DFT results

* TmCoIn$_{5}$ (P4/mmm): DFT (PBE) B$_{0}$ 68 GPa
* RbCd$_{3}$RhO$_{5}$ (P2/m): DFT (r2SCAN) B$_{0}$ 131 GPa
* K$_{2}$NbWO$_{6}$ (Fm-3m): DFT (PBE) B$_{0}$ 187 GPa
* CoO(OH) (Pmn2$_{1}$), no spin: DFT (r2SCAN) B$_{0}$ 228 GPa
* spinel Lu$_{2}$MgSe$_{4}$: r2SCAN+rVV10 B$_{0}$ 61 GPa
* BaP2N4 (Ima2): DFT (PBE) B$_{0}$ 121 GPa
* K$_{2}$NaAlAs$_{2}$ (Ibam): DFT (PBE) B$_{0}$ 22 GPa
* RbAl$_{2}$AsO$_{6}$ (P-31m): r2SCAN+rVV10 B$_{0}$ 79 GPa
* ThCr2Si2-type YIr$_{2}$Si$_{2}$: DFT (r2SCAN) B$_{0}$ 188 GPa
* CsGdSnS4 (P21): r2SCAN+rVV10 B$_{0}$ 25 GPa
* LiSrBi (Pnma): r2SCAN+rVV10 B$_{0}$ 33 GPa
* BaAlBO4 (R3c): DFT (r2SCAN) B$_{0}$ 106 GPa
* GeTe$_{2}$ (I-42d): r2SCAN+rVV10 B$_{0}$ 16 GPa
* D022 NbGa$_{3}$: DFT (PBE) B$_{0}$ 123 GPa
* SiN2 (Pa-3): DFT (r2SCAN) B$_{0}$ 352 GPa; vs measured: bulk modulus = 354 GPa
* Ti$_{3}$Ta$_{2}$Al$_{15}$ (Fmmm): DFT (PBE) B$_{0}$ 117 GPa